DFT results

[HSE] MoSeTe (space group P63mc), Cr substituting for Mo, 25% Cr (remark: doubtful): computed maximum bandgap in the neighbourhood of the Fermi energy = 0.565 eV, computed energy separation between the highest filled and lowest empty states = 0.565 eV
[optB88-vdW] (1 1 0)-oriented tetragonal CrWNb2N2 surface (space group P4mm, No. 99), film 6.5 angstroms in thickness (remark: doubtful): density of electronic states g(E) within roughly 0.2 eV on either side of the Fermi level = 0.593 states/eV per atom
[vdW-DF-C09] cobalt disilicide, (110) surface slab, thickness: approx. 9 Å: density of electronic states g(E) within roughly 0.2 eV on either side of the Fermi level = 0.561 states/eV per atom
[GGA-PBE] SiGeN2O (space group P21): lattice parameter a = 5.426 angstrom, lattice constant b = 5.040 angstrom, c lattice constant = 5.442 angstrom, mass per unit volume = 3.616 g/cm^3, average nearest-neighbor distance = 1.716 angstrom, angle β between the conventional lattice vectors a and c = 116.7 °
[GGA-PBE] rhombohedral HfBaO2 (space group R3m, No. 160): average band velocity magnitude at EF = 1.928 10⁵ m/s
[GGA-PBE] (0 0 1)-oriented rock-salt titanium carbide surface, film 8.7 angstroms in thickness: workfunction = 4.44 eV; vs experimental value: work function 3.8 eV ((001) face, experiment quoted from Oshima et al.)
[PBE+D3(BJ)] trigonal ordered Hg0.5Mg0.5S (space group P3m1, No. 156), neutral Vac_{S} defect (next to 3 Hg and 1 Mg), supercell size: 36 atoms: computed maximum bandgap in the neighbourhood of the Fermi energy = 1.306 eV, computed energy separation between the highest filled and lowest empty states = 1.306 eV
[PBE+D3(BJ)] 1T-SnSe2 (space group P-3m1): computed smallest direct gap = 0.808 eV; vs experimental value: smallest direct gap 1.62 eV (optical measurement)
[GGA-PBE] TiNiSi4 (space group R-3m), (11-20) surface, 5.5 Å film: workfunction = 4.66 eV
[GGA-PBEsol] TaCr2 (space group P63/mmc), (10-10) surface, 4.2 Å film (remark: doubtful): surface energy σ = 3.61 J/m^2
[PW91] W2MoS4Se2, neutral Se-on-W antisite (next to 4 S and 2 Se) in a sheet, 27-atom cell (remark: doubtful): electron affinity = 5.15 eV
[r2SCAN+D3(BJ)] trigonal bismuth telluroiodide (space group P3m1, No. 156), two-dimensional crystal, 2 monolayers (remark: doubtful): electron affinity = 3.89 eV
[PBE0@PBE] monoclinic GaIn2PAs2 (space group Cm, No. 8): computed band gap = 1.47 eV
[mBJ] monoclinic ordered Ge1.5Si1.5N4 (space group C2, No. 5), neutral Vac_{Ge} defect (site 2 of 2), supercell size: 28 atoms: total spin magnetic moment of the cell = 4 Bohr magnetons, maximum atom-resolved spin moment = 0.578 Bohr magnetons
[GGA-PBEsol] MnV (space group Pm-3m), (110) surface, 10.1 Å film (remark: doubtful): average nearest-neighbor distance = 2.405 angstrom, distance between the top and bottom atomic planes of the slab = 8.006 angstrom, separation of the closest pair of atoms = 2.338 angstrom
[rev-vdW-DF2] tetragonal ordered FeS0.5Se0.5 (space group P4mm, No. 99): formation energy from the elements = -0.46 eV per atom
[GGA-PBE] rhombohedral VNb2TaC3 (space group R3m, No. 160), neutral Va_{Nb} defect (3-fold site), supercell size: 28 atoms: mean outward relaxation of the nearest neighbours around the defect = 0.002 angstrom, displacement d_max of the most displaced host atom = 0.137 angstrom
[HSE06@PBE] indium phosphide, (110) surface slab, thickness: approx. 13 Å: electron affinity = 3.99 eV
[PBE+D3(BJ)] monoclinic ordered In0.75Ga0.25Se (space group P2_1/m, No. 11): hole conductivity effective mass (directional harmonic mean) = 0.131 m_0
[GGA-PBE] cubic MoNb (space group Pm-3m, No. 221): mean atomic volume = 16.8 Å3/atom
[GGA-PBE] (11-20)-oriented hexagonal MoNb2CN2 surface (space group P-6m2, No. 187), film 8.9 angstroms in thickness: density of electronic states g(E) within roughly 0.2 eV on either side of the Fermi level = 0.491 states/eV per atom
[GGA-PBE] orthorhombic LiB4Ge (space group Pmmm, No. 47), neutral Li_{Ge} defect, 24-atom cell, μi = μi(pure element): formation enthalpy = -1.79 eV
[GGA-PBEsol] cobalt monosilicide, (001) surface slab, approximately 9 Å thick, with Ni on the outermost Co sites: workfunction = 4.75 eV
[r²SCAN] In (space group Im-3m), (111) surface, 5.5 Å film (remark: doubtful): density of electronic states g(E) within roughly 0.2 eV on either side of the Fermi level = 0.496 states/eV per atom
[GGA-PBE] rhombohedral Fe2RuScO6 (space group R3, No. 146), neutral Vac_{Fe} defect (3-fold site), supercell size: 40 atoms: density of electronic states g(E) within roughly 0.4 eV on either side of the Fermi level = 0.481 states/eV per atom, spin polarization near EF = 10.13 %
[HSE] cubic lithium sulfide, Cl_{S} defect, Cl doping level: 12.5%: computed maximum bandgap in the neighbourhood of the Fermi energy = 3.889 eV, computed energy separation between the highest filled and lowest empty states = 0.000 eV
[r²SCAN] CdHg3Te4 (space group P-43m), Ga substituting for Cd, 1 in 4 (remark: doubtful): substitution energy = 0.62 eV
[r²SCAN] (0 1 0)-oriented orthorhombic NiPdGe2 surface (space group Pmc2_1, No. 26), film 12.0 angstroms in thickness: surface energy σ = 1.56 J/m^2
[SevenNet-l3i5 (machine-learned potential)] orthorhombic MnCrAs2 (space group Pmc2_1, No. 26): formation energy from the elements = -0.27 eV per atom
[GLLB-SC] orthorhombic TiHfN2Cl2 (space group Pmm2, No. 25), two-dimensional crystal, 2 monolayers: computed smallest direct gap = 1.319 eV
[AM05] orthorhombic Na3SbSe2S2 (space group Fmm2, No. 42) (remark: doubtful: it includes the strain energy of another functional's geometry): formation energy from the elements = -0.71 eV per atom
[revPBE] Zn3CdO4 (space group P-43m): mean atomic volume = 13.7 Å3/atom